Simulation summary

[DD-RSH-CAM, with the vacuum from r2SCAN+rVV10] CuAlSiSe4 (space group No. 82), (001) face: E_vac − E_VBM (DD-RSH-CAM) = 5.67 eV, electron affinity (EA) from the DD-RSH-CAM hybrid functional = 3.00 eV
[DD-RSH-CAM, with the vacuum from r2SCAN+rVV10] orthorhombic GeS (space group No. 62), (100) face: E_vac − E_VBM (DD-RSH-CAM) = 5.08 eV, electron affinity (EA) from the DD-RSH-CAM hybrid functional = 3.43 eV; vs observed: GeS (Pnma): electron affinity = 4.11 eV (photoemission ionisation energy minus band gap); GeS (orthorhombic layered, Pnma): ionisation energy = 5.74 eV (XPS)
[DD-RSH-CAM, with the vacuum from r2SCAN+rVV10] CdAlCl4 (space group P-1), (001) surface: E_vac − E_VBM (DD-RSH-CAM) = 7.50 eV, electron affinity (EA) from the DD-RSH-CAM hybrid functional = 2.24 eV
[DD-RSH-CAM, with the vacuum from r2SCAN+rVV10] GaAsO4 (space group No. 113), (100) face: E_vac − E_VBM (DD-RSH-CAM) = 10.23 eV, electron affinity (EA) from the DD-RSH-CAM hybrid functional = 6.14 eV